DFT results

We ran PBEsol on Pb2SnSeTe2 (Cm) and found that its cell length a is 7.685 Å, its b is 4.437 Å, its c is 10.87 Å, its D_calc is 7.769 g/cm³, its average nearest-neighbor distance ⟨dNN⟩ is 3.105 Å and its mean bond length at the Se site for 6-fold coordination is 3.038 Å.
We ran r2SCAN on Ba2ZnF6 (P-3m1) (+1.5% uniaxial deformation along [0001]) and found that its cell length a is 5.760 Å, its c is 4.565 Å, its D_calc is 5.748 g/cm³, its average nearest-neighbor distance ⟨dNN⟩ is 2.193 Å, its shortest center-to-vertex distance in the Ba coordination polyhedron is 2.781 Å and its maximum distance from Ba to its first-shell neighbors is 2.885 Å.
When YScAu2Ge2 (P3m1) is calculated with PBEsol, the cell length a is 4.360 Å, the c is 7.008 Å, the D_calc is 9.688 g/cm³ and the average nearest-neighbor distance ⟨dNN⟩ is 2.689 Å.
We ran r2SCAN on ordered In0.8Al0.2As0.2Sb0.8 (R3m) and found that its cell length a is 4.522 Å, its c is 55.33 Å, its D_calc is 5.329 g/cm³ and its average nearest-neighbor distance ⟨dNN⟩ is 2.729 Å.
We ran r2SCAN on beta-calcium nitride and found that its cell length a is 6.161 Å, its c is 16.51 Å, its D_calc is 2.721 g/cm³ and its average nearest-neighbor distance ⟨dNN⟩ is 2.402 Å. As measured, it has a = 6.199, c = 16.63 Å. As measured, Ca3N2 (Ia-3) has a density of 2.63 g/cm³ (given as specific gravity).
We ran r2SCAN on ordered Hf0.5Zr0.5O2 (Pmn2_1) (-1.5% uniaxial deformation along [100]) and found that its cell length a is 3.283 Å, its b is 5.579 Å, its c is 6.508 Å, its D_calc is 9.296 g/cm³, its average nearest-neighbor distance ⟨dNN⟩ is 2.145 Å and its shortest center-to-vertex distance in the Hf coordination polyhedron is 2.118 Å.
When TiSi2C3 (P3m1) (-3% uniaxial deformation along [0001]) is calculated with r2SCAN, the cell length a is 3.164 Å, the c is 7.632 Å, the D_calc is 3.514 g/cm³, the average nearest-neighbor distance ⟨dNN⟩ is 1.887 Å, the shortest center-to-vertex distance in the C coordination polyhedron is 1.847 Å and the maximum distance from C to its first-shell neighbors is 2.033 Å.
We ran r2SCAN on PbO2 (lead dioxide) (Pnma) and found that its cell length a is 8.087 Å, its b is 3.512 Å, its c is 5.633 Å, its D_calc is 9.932 g/cm³, its average nearest-neighbor distance ⟨dNN⟩ is 2.211 Å and its mean bond length at the Pb site for 7-fold coordination is 2.250 Å. Experimentally, PbO2 (P42/mnm) has a density of 9.38 g/cm³ (given as specific gravity).